Calculated properties

[PBEsol] Ni2InSn3 (space group Pn-3m): formation energy per atom = -0.24 eV atom⁻¹
[r2SCAN] ScO2 (space group C2/m), +2.4% biaxial strain in the (001) plane (remark: doubtful: two programs disagree under PBEsol): energy relative to the unstrained structure = 10.97 meV/atom
[r2SCAN+D3(BJ)] Cu2Sr2O5 (space group #55), -2% uniaxial strain along [001]: DOS near EF (about ±0.4 eV) = 0.355 states/eV per atom, energy relative to the unstrained structure = 2.594 meV/atom, axial stress under uniaxial loading (tensile positive) = -3.662 GPa
[PBE0] CuLu3SiSe7 (space group #173): calculated Eg = 3.30 eV
[PBEsol] Ni2NpGe2 (space group #123), +0.5% uniaxial strain along [001] (remark: doubtful): cell length c = 9.857 Å, D_calc = 10.73 g/cm³, minimum distance from Ni to its nearest neighbors = 2.330 Å
[AM05] In2Sc3YN6 (space group #38), -1.2% biaxial strain in the (001) plane (remark: doubtful): conduction-band effective mass = 0.36 m0
[PET-OMat-S (machine-learned potential)] Al4Mo3 (space group #139): VRH shear modulus G = 64.04 GPa, E_VRH = 168.7 GPa, C11 = 194.9 GPa, C12 = 157.8 GPa, C13 = 113.8 GPa, C33 = 224.2 GPa
[r2SCAN+rVV10] MnGeO4 (space group #12): hole effective mass (harmonic mean over directions) = 2.247 m0, VRH shear modulus G = 52.44 GPa, E_VRH = 129.7 GPa, maximum site-projected spin moment = 2.703 μB, Poisson's ratio νH in the Hill approximation = 0.237
[r2SCAN] InHf2N (space group #194): formation energy per atom = -1.19 eV atom⁻¹
[PBEsol] Ga6Ni5Mn (space group #71), -2% biaxial strain in the (001) plane (remark: not the ground state): calculated Eg = 0.00 eV
[HSE12s] SbNiF6 (space group #148), at 6 GPa: maximum site-projected spin moment = 1.790 μB
[r2SCAN] B2AsBi (space group #160): VRH shear modulus G = 87.80 GPa, E_VRH = 204.9 GPa, C11 = 224.7 GPa, C12 = 43.22 GPa, C13 = 32.85 GPa
[r2SCAN+D3(BJ)] C2N2O6S2 (space group #15), at 1.5 GPa: unit-cell parameter a = 6.594 Å, unit cell dimension b = 7.651 Å, cell length c = 11.30 Å, D_calc = 2.483 g/cm³, mean nearest-neighbour distance = 1.350 Å, minimum distance from C to its nearest neighbors = 1.279 Å
[OFR2] AlCo2Ta (space group #225), -1% biaxial strain in the (110) plane: magnetic moment per atom = 0.50 Bohr magnetons per atom; vs experiment: unstrained AlCo2Ta (Fm-3m): saturation moment per atom = 0.375 μB
[r2SCAN+D3(BJ)] ordered In0.5Ga0.5S0.25Se0.75 (space group #6), -2.4% biaxial strain in the (001) plane: conduction-band effective mass = 0.22 m0
[PET-OMat-S (machine-learned potential)] MnNb7 (space group #139): C44 = 6.25 GPa, Poisson's ratio νH in the Hill approximation = 0.457
[HSE06] W4Nb (space group #87): lowest Γ-point phonon frequency excluding acoustic modes (imaginary reported as negative) = 147.5 cm^-1
[EV93] Sr3In2O5Se (space group P4/mmm): conduction-band effective mass = 0.23 m0
[r2SCAN] Ni6Rh3V2Ta (space group #12), +4.5% biaxial strain in the (100) plane, other dimensions held: mean nearest-neighbour distance = 2.603 Å, minimum distance from Ta to its nearest neighbors = 2.625 Å, largest Ta–ligand distance in the first coordination shell = 2.720 Å
[r2SCAN] NiCaSi2 (space group #194), +1% uniaxial strain along [0001]: DOS near EF (about ±0.2 eV) = 0.293 states/eV per atom, energy relative to the unstrained structure = 0.570 meV/atom, axial stress under uniaxial loading (tensile positive) = 1.039 GPa
[HISS] MnCo2Ge (space group Fm-3m), +2% biaxial strain in the (111) plane, other dimensions held (remark: doubtful): energy relative to the unstrained structure = 7.972 meV/atom, avg. in-plane stress (+ = tension) = 4.557 GPa
[r2SCAN+rVV10] TiCoPtAl (space group F-43m): DOS near EF (about ±0.2 eV) = 0.200 states/eV per atom, mean carrier speed at the Fermi energy = 2.923 10⁵ m/s, spin polarization near the Fermi level = 84.47 %, VRH shear modulus G = 92.63 GPa, E_VRH = 239.7 GPa, C11 = 267.1 GPa
[r2SCAN] RbKHgSb (space group P63mc): V/N = 38.6 Å³/atom
[r2SCAN] Na2PbGeO4 (space group #23): formation energy per atom = -1.73 eV atom⁻¹
[PBEsol] MoMn3Pd12 (space group P4/mmm), at 3 GPa: V/N = 14.2 Å³/atom
[evGW0@r2SCAN] MgHg3S4 (space group R3m): calculated Eg = 0.86 eV
[WC] InRuNbSc (space group #99), +1.6% uniaxial strain along [100]: DOS near EF (about ±0.2 eV) = 0.823 states/eV per atom, mean carrier speed at the Fermi energy = 2.321 10⁵ m/s
[PBEsol] tungsten (space group #223), -1% uniaxial strain along [111]: energy relative to the unstrained structure = 1.758 meV/atom, axial stress under uniaxial loading (tensile positive) = -3.019 GPa
[PBEsol] Al2Cu3CoHf2 (space group #156): formation energy per atom = -0.39 eV atom⁻¹
[DD-RSH-CAM] cation-ordered rocksalt lithium orthoniobate: calculated Eg = 7.11 eV
[GLLB-SC] ordered Al0.5Ga0.5NbO4 (space group #8), +1% uniaxial strain along [001] (remark: doubtful): hole effective mass (harmonic mean over directions) = 2.880 m0
[rVV10] SnWSSe3 (space group Pm): formation energy per atom = -0.32 eV atom⁻¹